[PBE+D3(BJ)] (110)-oriented zinc-blende gallium monophosphide surface (space group F-43m), 7.7 Å slab: specific surface energy = 1.0 J m-2; vs observed: surface energy = 1.5 J/m² (single crystal, (110) face, indentation bend fracture)
[PBEsol] In2GaAl2As5 (space group Cm), (010) surface, 4.1 Å film: CBM depth below vacuum = 3.7 eV
[r2SCAN+D3(BJ)] NbMoS3Se (space group P3m1): cell parameter a = 3.282 Å, lattice constant c = 24.72 Å
[PBE] (110)-oriented Ni2AuSn surface (space group Fm-3m), 8.8 Å slab: mean NN distance = 2.635 Å, vertical distance between the film's topmost and bottommost nuclei = 7.172 Å, smallest interatomic separation = 2.604 Å
[PET-MAD-S 1.6 (machine-learned potential)] Sn2Si2Ge3C (space group Cm): GH = 38.20 GPa, Young's modulus E in the Hill approximation = 97.54 GPa, frequency of the highest optical mode at Γ in the computed cell = 545.2 cm-1
[PBE+D3(BJ)] 1T-hafnium(IV) selenide, N dopant on a Se site, on 1 of 18 sublattice sites (remark: doubtful): substitution energy E_sub = 0.3 eV
[optB88-vdW] ZrNb2 (space group Fd-3m), Hf dopant on a Zr site, dopant: Hf, 12.5%: density of states within about 0.4 eV of the Fermi energy = 1.519 states/eV per atom
[r2SCAN+D3(BJ)] Bi2TeSSe, two-dimensional crystal (remark: doubtful: it includes the strain energy of another functional's geometry): mixing enthalpy ΔH_mix with respect to Bi2Te2Se and Bi2S2Se in the same 2D structure = 34.84 meV atom⁻¹
[HSE06] HfTe2 (hafnium(IV) telluride) (space group P-3m1): calculated band gap Eg = 0.0 eV
[SCAN] (001)-oriented rutile tin(IV) oxide surface, 6.4 Å slab (remark: doubtful: it includes the strain energy of another functional's geometry): specific surface energy = 2.0 J m-2
[PBE] Ta6HgSn (space group Pm-3): density = 15.55 g/cm^3, mean NN distance = 2.731 Å, cell parameter a = 5.313 Å, avg. distance from Ta to its 14 NNs = 3.087 Å
[LDA] (110)-oriented CsRbGeF6 surface (space group F-43m), 6.4 Å slab: VBM depth below vacuum = 8.3 eV
[PBEsol] Ga2S2Te (space group I41md), Zn dopant on a Ga site, on 1 of 12 sublattice sites: calculated largest energy gap near the Fermi level = 1.882 eV, calculated gap between the highest occupied and lowest unoccupied levels = 0.000 eV
[AM05] (100)-oriented NbMo surface (space group Cmmm), 4.8 Å slab: calculated band gap Eg = 0.0 eV
[SevenNet-0 (machine-learned potential)] Fe2S3 (iron sesquisulfide) (space group R-3c): volume per atom = 14 Å³/atom
[PBEsol] GaAl2As3 (space group Imm2), (010) surface, 6.0 Å film: specific surface energy = 0.9 J m-2
[PBE] KSbP2S7 (space group C2), neutral P vacancy, 33-site supercell: average outward movement of the atoms coordinating the defect site = -0.458 Å, largest displacement magnitude among host-lattice atoms = 2.503 Å
[r2SCAN+D3(BJ)-ATM] Sc3InN4 (space group P4/mmm), (110) surface, 11.4 Å film: VBM depth below vacuum = 4.0 eV
[rSCAN] rhombohedral germanium(II) selenide, two-dimensional crystal, layer count 3 (remark: doubtful: the k-points may have missed a band edge, or a crossing of bands): VBM depth below vacuum = 3.6 eV; vs observed: GeSe (orthorhombic layered, Pnma): ionisation energy = 5.48 eV (XPS)
[PBEsol] CoNi (space group Pmmn), (001) surface, 8.5 Å film: mean NN distance = 2.364 Å, vertical distance between the film's topmost and bottommost nuclei = 7.597 Å, smallest interatomic separation = 2.333 Å
[PBE+D3(BJ)] SnPtS4 (space group P2/m): cell parameter a = 5.300 Å, unit cell dimension b = 3.628 Å, lattice constant c = 6.251 Å, density = 6.107 g/cm^3, mean NN distance = 2.428 Å, β (conventional cell) = 90.78 degrees
[PBEsol] AlNbO4 (aluminum orthoniobate) (space group Pbcn), (010) slab, 11.3 Å slab: VBM depth below vacuum = 6.8 eV
[PBEsol] HfPtSe4, two-dimensional crystal: formation energy = -0.8 eV/atom
[PBE] TaRu3 (space group Pm-3m): cell parameter a = 3.896 Å